Compound  Symmetry  expt.  Functional  Result
Sr2CaWO6  Fm-3m  Sr2CaWO6 (P21/c): band gap = 3.6 eV (powder, diffuse reflectance)  r²SCANh  theoretical direct band gap 4.18 eV; density 5.87 g/cm3; energy relative to the most stable decomposition products 67 meV atom⁻¹
gold(I) chloride  I41/amd  -  r²SCAN+rVV10  volume per atom 24.3 Å³/atom
Ba2ZrSnO6  Fm-3m  -  HSE06  magnetic moment per atom 0.00 Bohr magnetons per atom
NpSiO4  I41/amd  -  PBE  largest local moment 2.66 Bohr magnetons; spontaneous magnetization 0.45 T; magnetic energy difference ΔE = E_other − EFM (lowest-energy other order) 11 meV per magnetic atom